Task: estimate the PBEsol result for ordered Ta$_{0.5}$Nb$_{0.5}$W (space group Fm$\bar{3}$m).
Answer: elastic constant C$_{44}$ 75.17 GPa, free-carrier plasma energy averaged over all directions 8.206 eV, bulk resistivity × MFP, directional mean 6.717 10⁻¹⁶ Ω m², Poisson's ratio (Hill) 0.348, v$_L$ (polycrystal) 4.819 km s⁻¹ and transverse elastic wave velocity in the polycrystal 2.324 km s⁻¹

Q: What does PBEsol give for Ti2Ru6B (space group Fm-3m) (remark: without LO-TO splitting)?
A: The maximum zone-center phonon frequency (no LO-TO splitting) is 652 1/cm.

Q: What does r2SCAN give for SnPtS$_4$ (space group P2/m)?
A: The G$_{VRH}$ is 33.68 GPa, the isotropic Young's modulus in the Voigt–Reuss–Hill (VRH) scheme is 90.19 GPa, the Poisson's ratio (Hill) is 0.339, the v$_L$ (polycrystal) is 4.784 km s⁻¹, the transverse elastic wave velocity in the polycrystal is 2.361 km s⁻¹ and the Debye temperature from elastic constants is 289.5 K.

Task: estimate the PBEsol result for LaNiCuSi (space group P6$_3$mc).
Answer: heat of formation -0.54 eV/atom

Q: What does revM06 give for chalcopyrite CuInTe$_2$ (biaxial ε$_∥$ = -1.5%, (110) plane)?
A: The theoretical lowest direct bandgap is 2.511 eV.
In experiments on unstrained CuInTe2 (I-42d), the band gap is 0.95 eV.

Task: estimate the PET-MAD-S 1.6 (machine-learned potential) result for LiTaIrAl (space group F-43m).
Answer: G$_{VRH}$ 93.19 GPa, isotropic Young's modulus in the Voigt–Reuss–Hill (VRH) scheme 239.5 GPa, elastic constant C$_{11}$ 258.9 GPa, elastic constant C$_{12}$ 149.1 GPa, elastic constant C$_{44}$ 132.9 GPa and Poisson's ratio (Hill) 0.285

Task: estimate the HSE06+BSE result for SrTiO$_3$ (space group P2$_1$/m) (under uniaxial strain of +3% in the [001] direction, other dimensions fixed).
Answer: binding energy of the first direct exciton 1.843 eV, excitation energy of the lowest-lying bright excitonic state 4.250 eV and BSE refractive index at 589 nm 1.940
As measured, unstrained SrTiO3 (Pm-3m) has a refractive index of 2.409 (single crystal, at 589 nm, Verneuil boule).

Q: What does PET-OMAD-S (machine-learned potential) give for ordered Si$_{0.5}$Sn$_{0.5}$ (space group P$\bar{4}$m2)?
A: The κ$_l$,avg (300 K) is 9.247 W/(m K), the in-plane (⊥ c) lattice thermal conductivity at room temperature is 11.33 W/(m K), the κ$_L$ along the c axis at room temperature is 5.085 W/(m K) and the isotropic average of the lattice thermal conductivity tensor at room temperature in the absence of isotopic disorder is 9.759 W/(m K).